MACE-MPA-0 (machine-learned potential) run on Mn4CoGe (Cmmm) finished: Hill-averaged shear modulus G_H = 73.43 GPa, VRH Young's modulus = 184.6 GPa, Poisson's ratio (Voigt–Reuss–Hill average) = 0.257, longitudinal acoustic velocity (polycrystalline average) = 5.095 km s⁻¹, aggregate shear-wave velocity V_S = 2.913 km s⁻¹, θ_D^el = 430.2 K
DFT-PBEsol run on URh₂Si₂ (Fmmm), +2.25% biaxial strain parallel to (110), zero out-of-plane strain finished: magnetic moment = 0.00 μB per atom
Stillinger-Weber (force field) run on Hg₄Cd₃Se₂Te₅ (R3m) finished: V/N = 32.0 Å³/atom
DFT (r2SCAN) run on In₅AlP₄Sb₂ (Cm) finished: a = 22.26 Å, unit cell dimension b = 4.285 Å, c = 7.404 Å, D_calc = 4.827 g/cm³, average nearest-neighbor distance = 2.546 Å, ∠(a, c) of the conventional cell = 109.3 °
r2SCAN+D3(BJ) run on B19 WIr (Pmma), +2.4% uniaxial strain along [001] finished: V/N = 14.9 Å³/atom; vs experiment: unstrained WIr (Pmma): volume = 14.78 Å³/atom (diffraction)
SevenNet-l3i5 (machine-learned potential) run on GdCoPb₅ (P4/mmm), +1% (001) biaxial strain finished: V/N = 27.1 Å³/atom
DFT (r2SCAN) run on HfFe₄Al₈ (I4/mmm), under 10 GPa pressure (remark: doubtful) finished: orbital contribution to the magnetic moment of the most magnetic element = 0.044 Bohr magnetons
DFT-PBEsol run on Ba₂Pd₂Al (Fdd2) finished: density of states within about 0.2 eV of the Fermi energy = 0.683 states/eV per atom
TASK run on Cd₂SnS₂Te (P3m1) (remark: doubtful: the gap is so narrow that the bands may be crossed or inverted) finished: theoretical energy band gap = 0.14 eV
SevenNet-l3i5+D3(BJ) (machine-learned potential) run on C₄Cl₃CoO₄Ge (R3), under 0.5 GPa pressure (remark: without LO-TO splitting) finished: highest optical phonon frequency at Γ = 2108 1/cm
DFT-PBEsol run on Tl₂LiAgBr₂Cl₂ (Pmm2) finished: D_calc = 5.789 g/cm³, average nearest-neighbor distance = 2.695 Å, a = 4.114 Å, unit cell dimension b = 5.293 Å, c = 9.935 Å, mean Tl-site bond distance (CN = 14) = 3.726 Å
PET-OMat-S (machine-learned potential) run on In₂Al₂PSb₃ (P4̄m2) finished: elastic stiffness constant C44 = 32.67 GPa, Poisson's ratio (Voigt–Reuss–Hill average) = 0.276, Vickers hardness (empirical model) = 3.806 GPa, longitudinal acoustic velocity (polycrystalline average) = 4.213 km s⁻¹, aggregate shear-wave velocity V_S = 2.342 km s⁻¹, θ_D^el = 248.0 K